We ran r2SCAN on ZnCdHg2Te4 (space group Cm) (remark: doubtful: it includes the strain energy of another functional's geometry) and found that its energy relative to the composition-weighted average of CdHgTe2 and ZnHgTe2 in their P3m1 forms is -0.885 meV/atom.

When a (110) slab of VNi2Al (space group P4/mmm) (thickness t = 5.6 Å) is calculated with LDA, the near-Fermi-level density of states (DOS, window half-width ≈ 0.2 eV) is 0.922 states/eV per atom.

We ran r2SCAN on a (001) slab of NiWO4 (space group P2_1/c) (thickness t = 7.5 Å) and found that its avg. NN distance rNN is 1.860 Å, its separation of the film's two opposite outermost atomic planes is 6.691 Å and its smallest interatomic separation is 1.778 Å.

When Bi substituting for V in LuVO4 (space group C2/c) (1 in 4) is calculated with SCAN, the calculated largest energy gap near the Fermi level is 2.259 eV and the calculated electronic gap between occupied and empty levels is 2.259 eV. In the lab, LuVO4 (I41/amd) shows an optical gap of 3.76 eV (at an unstated temperature, by optical absorption, on a single crystal).

When copper incorporated on the cobalt sublattice (Cu_Co) in ScCo4Al (space group F-43m) (substitution level 1/16) is calculated with PBEsol, the cell parameter a is 6.662 Å, the average distance from the dopant site to its 6 nearest neighbors is 2.387 Å and the relative change in mean atomic volume is 0.601 %.

We ran HSE06 on PbSe2 (space group I4/mcm) and found that its calculated largest energy gap near the Fermi level is 0.267 eV and its calculated electronic gap between occupied and empty levels is 0.267 eV.

When CsKPdH2 (space group I4mm) is calculated with LDA, the calculated largest energy gap near the Fermi level is 1.003 eV and the calculated electronic gap between occupied and empty levels is 1.003 eV.

When gallium incorporated on the zinc sublattice (Ga_Zn) in MgSc2Zn (space group P4mm) (substitution level 1/8) is calculated with r²SCAN+rVV10, the near-Fermi-level density of states (DOS, window half-width ≈ 0.4 eV) is 0.863 states/eV per atom.

We ran PBEsol on Cu8Li5Zn (space group C2/m) and found that its near-Fermi-level density of states (DOS, window half-width ≈ 0.4 eV) is 0.288 states/eV per atom, its polycrystalline shear modulus in the Voigt-Reuss-Hill approximation is 34.39 GPa, its VRH Young's modulus is 90.84 GPa, its maximum zone-centre vibrational frequency of the computational cell is 490.4 cm^-1, its energy relative to the composition-weighted average of Cu4Zn3 and Cu4Li3 in their Immm forms is -20.09 meV/atom and its Hill-averaged Poisson ratio is 0.321.

When platinum incorporated on the rhodium sublattice (Pt_Rh) (site 2 of 3) in Mg4FeRh5 (space group P4/mmm) (dopant: Pt, 20%) is calculated with r2SCAN, the near-Fermi-level density of states (DOS, window half-width ≈ 0.4 eV) is 0.512 states/eV per atom, the spin polarisation near the Fermi level is -14.31 %, the total spin moment ms of the cell is 4.309 Bohr magnetons and the largest atomic spin magnetic moment is 3.437 Bohr magnetons.

We ran PET-OMat-S (machine-learned potential) on silicon incorporated on the indium sublattice (Si_In) (6-fold site) in Ni3AgIn2 (space group P-6m2) (substitution level 1/12) and found that its substitution energy is -0.16 eV.

We ran PBEsol on SrCa3Ge2 (space group Pmc21) and found that its B0 is 36 GPa.